Calculated properties

GGA-PBEsol predicts that Ta4Cu3 (P6/mmm) has an average DOS within approximately ±0.2 eV of the Fermi level of 0.777 states/eV per atom, a Hill shear modulus of 93.04 GPa, a Young's modulus (Voigt–Reuss–Hill average) of 242.3 GPa, an elastic stiffness constant C11 of 337.7 GPa, an elastic stiffness constant C12 of 159.7 GPa and an elastic stiffness constant C13 of 109.1 GPa. PBEsol+D3(BJ) gives AsTe2 (C2/m) a volume per atom of 25.5 A^3/atom. SevenNet-l3i5 (machine-learned potential) gives BaCaBO3F (P-6) a lowest ω_opt(Γ) (< 0 if imaginary) of 94.13 1/cm. HSE06 hybrid DFT predicts that La2S2Te (P-3m1) has a theoretical band gap of 2.62 eV. HSE06 hybrid DFT predicts that CaYC4 (Cmmm) (+1% uniaxial strain along [001]) has a lowest ω_opt(Γ) (< 0 if imaginary) of 99.29 1/cm. TM predicts that Ti2NiB2 (Cmmm) (remark: doubtful: it includes the strain energy of another functional's geometry) has a formation energy of -0.82 eV atom⁻¹. GGA-PBEsol gives Ba3SiSeS3O (R3m) a CBM effective mass of 0.69 m_0. HSE06 hybrid DFT gives Cu2ZnSiS2Te2 (C2) a formation energy of -0.47 eV atom⁻¹. r2SCAN+D3(BJ)-ATM gives TiIrHgAl (F-43m) a volume per atom of 15.9 A^3/atom. r2SCAN+D4 predicts that GaAlN2 (Cm) has an average ε∞ of 4.759 and a polarization-averaged long-wavelength refractive index of 2.182. When Al0.5Ga0.5N (alloy, P63mc) is measured, the electronic permittivity is 4.4 (film, in the basal plane, infrared ellipsometry). GGA-PBEsol predicts that LiFeO3 (R-3) has a volume per atom of 9.2 A^3/atom. DFT-LDA predicts that Ag2CuIn (P4/mmm) has an average DOS within approximately ±0.2 eV of the Fermi level of 0.280 states/eV per atom and a Fermi velocity averaged over the Fermi surface of 11.71 10⁵ m/s. GGA-PBEsol predicts that AgAlGeSe3S (P1) has a static relative permittivity of 10.8. HSE06 hybrid DFT gives WPt4 (I4/m) a volume per atom of 15.1 A^3/atom. RPA@r2SCAN predicts that Mg4PdAl (I422) has a formation energy of -0.31 eV atom⁻¹. r2SCAN+D3(BJ) predicts that ordered Mg0.25Cd0.25Zn0.5Se (I-42m) has an average ε∞ of 5.783 and a polarization-averaged long-wavelength refractive index of 2.405. HISS predicts that FePt2Ni2 (C2/m) has a magnetic moment per atom of 1.11 μB per atom. GGA-PBEsol predicts that CsNaSe (P-6m2) has a θD from elastic constants of 158.8 K. r2SCAN meta-GGA gives Mg3PBr3 (Pm) a mean first-shell distance at the Br site of 2.632 Å. GGA-PBEsol predicts that GaAl2P2Sb (I-4m2) has a theoretical band gap of 0.90 eV. GGA-PBEsol gives Y2S2Se (Immm) (at the lattice parameters of Sc2S2Se) (remark: without LO-TO splitting) a maximum zone-center phonon frequency (no LO-TO splitting) of 410 1/cm. PET-OMat-S (machine-learned potential) gives B2 ZnMn a volume per atom of 13.6 A^3/atom. Measurements on it find a volume of 14.47 Å³/atom (diffraction). SOGGA11 predicts that ordered WTiGe0.5Si3.5 (P4mm) has an average DOS within approximately ±0.4 eV of the Fermi level of 0.381 states/eV per atom. GGA-PBEsol gives ordered CdSe0.6Te0.4 (Imm2) ((010)-plane biaxial strain: +0.8%) (remark: without LO-TO splitting) a maximum zone-center phonon frequency (no LO-TO splitting) of 187 1/cm.